C12H28N4O2P2 (P-1): calculated and measured properties

### Volume
| source | value | notes |
|---|---|---|
| r2SCAN+rVV10 | 8.46 Å³/atom | calculated |
| expt. | 9.15 Å³/atom | diffraction |